DFT results

Task: estimate the hybrid DFT (HSE06) result for tetragonal BeGeAs2 (I-42d).
Answer: calculated minimum direct energy gap 1.738 eV

Task: estimate the hybrid DFT (HSE06) result for rhombohedral BaSrTe2O8 (R-3).
Answer: calculated minimum direct energy gap 4.553 eV, modulus of rigidity (Hill average) 11.59 GPa, E_VRH 31.37 GPa, elastic stiffness coefficient c11 56.53 GPa, elastic stiffness coefficient c12 37.36 GPa and elastic stiffness coefficient c13 28.50 GPa

Task: estimate the DFT (LDA) result for orthorhombic SiS2 (Ibam) (+3% axial strain along [100] at fixed cross-section).
Answer: calculated minimum direct energy gap 3.140 eV

Task: estimate the RS-DDH result for HfZr2SiO8 (P-42m) (on the lattice of HfZr2TiO8).
Answer: calculated minimum direct energy gap 5.863 eV

Q: What does hybrid DFT (HSE06) give for FrCsAt2 (P4/mmm) (+0.8% biaxial strain in the (001) plane)?
A: The calculated minimum direct energy gap is 3.515 eV.

Task: estimate the hybrid DFT (HSE06) result for orthorhombic FeSeS (Pmn21) (shear strain of +1.5% between the [010] and [001] directions).
Answer: calculated minimum direct energy gap 2.502 eV

Task: estimate the TASK result for rhombohedral Cd2Zn2SeTe3 (R3m).
Answer: calculated minimum direct energy gap 1.744 eV

Q: What does hybrid DFT (HSE06) give for rhombohedral SnGeSSe (R3m)?
A: The calculated minimum direct energy gap is 0.579 eV.

Task: estimate the SOGGA11-X result for rhombohedral BaHfTe3 (R-3c).
Answer: calculated minimum direct energy gap 1.816 eV

Task: estimate the PBEsol+U result for Cd2ZnS2Se (Imm2).
Answer: calculated minimum direct energy gap 1.197 eV

Q: What does DFT-PBEsol give for CdInPS (R3m) (+2.4% uniaxial strain along [0001], other dimensions held)?
A: The calculated minimum direct energy gap is 0.497 eV.

Q: What does hybrid DFT (HSE06) give for K2BeGeCl6 (R3)?
A: The calculated minimum direct energy gap is 5.415 eV.

Q: What does hybrid DFT (HSE06) give for α-AgGaO2 (shear strain of +2.25% between the [1-100] and [11-20] directions)?
A: The calculated minimum direct energy gap is 3.457 eV.
Experimentally, unstrained AgGaO2 (β, cristobalite structure, Pna21) has a band gap of 2.18 eV.

Task: estimate the hybrid DFT (HSE06) result for tetragonal K2BaTa2O7 (I4/mmm) (under 16 GPa).
Answer: calculated minimum direct energy gap 3.995 eV

Task: estimate the B3PW91 result for tetragonal NaAgS (P4/nmm).
Answer: calculated minimum direct energy gap 1.694 eV

Q: What does LDA (VWN) give for orthorhombic Cl (Cmce) (under 4 GPa)?
A: The calculated minimum direct energy gap is 2.405 eV.

Q: What does r²SCAN+D3(BJ)-ATM give for trigonal Cd3Zn3S2Se4 (P3m1) (+1.6% axial strain along [1-100] at fixed cross-section)?
A: The calculated minimum direct energy gap is 1.261 eV.

Q: What does r²SCAN0 give for orthorhombic CsRb3Sr2Ca2As4 (Fmm2)?
A: The calculated minimum direct energy gap is 2.816 eV.

Task: estimate the r²SCANh result for MgTe (Fm-3m).
Answer: calculated minimum direct energy gap 3.331 eV
As measured, MgTe (F-43m) has a band gap of 3.5 eV (quoted in the Experimental column of Table 1).

Q: What does mTASK give for monoclinic ClI (P21/c)?
A: The calculated minimum direct energy gap is 1.865 eV.

Task: estimate the DD-r²SCANH result for monoclinic Y2Si2O7 (C2/m) (at the lattice parameters of Sc2Si2O7).
Answer: calculated minimum direct energy gap 8.687 eV

Task: estimate the hybrid DFT (HSE06) result for rhombohedral SnB2TiS6 (R-3) (+1% (0001) biaxial strain, out-of-plane dimension fixed).
Answer: calculated minimum direct energy gap 1.302 eV, strain energy 2.112 meV atom⁻¹ and avg. in-plane stress (+ = tension) 1.641 GPa

Q: What does AM05 give for tetragonal MgAs2 (I4122) (under 2 GPa)?
A: The calculated minimum direct energy gap is 0.996 eV.

Task: estimate the hybrid DFT (HSE06) result for tetragonal Na2BiOF5 (I4mm).
Answer: calculated minimum direct energy gap 3.804 eV